Computed values

GeCl4 (No. 15), at 3 GPa
functional: PET-MAD-S 1.6+D3(BJ) (machine-learned potential)
mean atomic volume: 23.5 Å³ per atom
measured: GeCl4 (P21/c) at ambient pressure: volume = 29.76 Å³/atom (193 K, diffraction)

GaIn3Sb4 (No. 121)
functional: DFT-PBEsol
mean atomic volume: 33.0 Å³ per atom

AlB2N3 (No. 36)
functional: DFT-r2SCAN
mean atomic volume: 7.2 Å³ per atom

BaAsPN4 (No. 9)
functional: PET-MAD-S 1.6 (machine-learned potential)
mean atomic volume: 14.4 Å³ per atom